| Compound | Space group | System | Theory | Remark | Result | lab value |
|---|---|---|---|---|---|---|
| CaPdAlSi2 | I-4m2, tetragonal | +2.4% (100) biaxial strain | r2SCAN+SOC | - | calculated band gap 0.00 eV | - |
| IrPdCuGa | F-43m, cubic | - | rSCAN | - | energy of formation -0.35 eV per atom | - |
| Sc6TaNbO2 | Fm-3m, cubic | - | r²SCAN | - | density of states within about 0.2 eV of the Fermi level 1.250 states/eV per atom | - |
| KRbMg2Bi2 | P4mm, tetragonal | - | PET-MAD-S 1.6 (machine-learned potential) | - | highest zone-centre vibration of the computed cell 257.3 cm⁻¹; energy of mixing from RbMgBi and KMgBi in the P4/nmm structure 2.001 meV/atom | - |
| CoPtCu10 | C2/m, monoclinic | at 3 GPa | PBEsol | - | volume 11.4 Å³ per atom | - |
| Cs4Si2AsP3 | Cm, monoclinic | - | r²SCAN | - | calculated band gap 1.57 eV | - |
| NiSiGe | Pmn2_1, orthorhombic | - | r²SCAN | - | density 6.131 g/cm³; mean distance to the nearest neighbour 2.327 Å; lattice constant a 2.708 Å; lattice constant b 5.615 Å; lattice constant c 5.679 Å; mean distance from the Ni site to its 8 nearest neighbours 2.446 Å | - |
| Cs3SO4F | P-43m, cubic | - | MS2 | - | mean electron mass 0.47 electron masses | - |
| Mo4Se3 | R-3m, rhombohedral | at the lattice parameters of Bi4Se3 | EV93 | - | density of states within about 0.2 eV of the Fermi level 0.420 states/eV per atom; spin polarisation near the Fermi level 53.95 %; largest spin moment on one atom 2.778 μB | - |
| CaMgAu2Al | I-4m2 | - | HSE06 | - | calculated band gap 0.00 eV | - |
| Zr6Ge2Al | P-62m, hexagonal | - | PET-OMAD-S (machine-learned potential) | - | elastic constant C44 55.69 GPa; Poisson's ratio (Hill average) 0.324; longitudinal speed of sound in a polycrystal 4.989 km/s; transverse speed of sound in a polycrystal 2.544 km/s; elastic Debye temperature 312.3 K | - |
| InAl3P3As | Pmm2, orthorhombic | at 1.5 GPa | PBEsol | - | lowest optical phonon at the zone centre (negative if imaginary) 68.73 cm⁻¹; mean electronic relative permittivity 9.126; long-wavelength refractive index (mean over directions) 3.021 | - |
| La2Cr2O3Te2 | I4/mmm, tetragonal | - | r²SCAN | not the ground state | density of states within about 0.2 eV of the Fermi level 0.287 states/eV per atom; spin polarisation near the Fermi level 100 %; largest spin moment on one atom 3.326 μB | - |
| CsMgSb | P4/nmm, tetragonal | - | LDA | - | energy of formation -0.66 eV per atom | - |
| SbBiTeSe2 | Cm | - | r2SCAN+rVV10 | doubtful: it includes the strain energy of another functional's geometry | energy of formation -0.28 eV per atom | - |
| In5Al2As5Sb2 | R3m | - | LDA | doubtful: it includes the strain energy of another functional's geometry | energy of formation -0.19 eV per atom | - |
| ordered CaS0.2Se0.8 | Immm, orthorhombic | - | PBEsol | - | bulk modulus 54 GPa | - |
| Mg3Ga2O6 | R3m, rhombohedral | - | PBEsol | - | lowest optical phonon at the zone centre (negative if imaginary) 62.13 cm⁻¹; mean electronic relative permittivity 3.653; mean lattice thermal conductivity at 300 K 6.683 W/(m K); lattice thermal conductivity across the c axis at 300 K 7.992 W/(m K); mean lattice thermal conductivity at 300 K with a single isotope of each element 6.767 W/(m K); long-wavelength refractive index (mean over directions) 1.911 | - |
| PtRh2 | Cmcm, orthorhombic | - | r²SCAN | - | energy of formation 0.05 eV per atom | - |
| ScLa2Al2 | Cmmm | - | PBEsol | - | volume 26.0 Å³ per atom | - |
| RbCuO | I4/mmm, tetragonal | - | r²SCAN | - | volume 21.8 Å³ per atom | volume 22.04 Å³/atom (diffraction) |
| VIrSi | F-43m, cubic | - | LDA | - | volume 15.1 Å³ per atom | - |
| Ni3PdIn8 | Pm-3m, cubic | - | PBEsol | - | energy of formation -0.22 eV per atom | - |
| Hf2Ti2O | P-3m1 | - | HSEsol | - | calculated band gap 0.00 eV | - |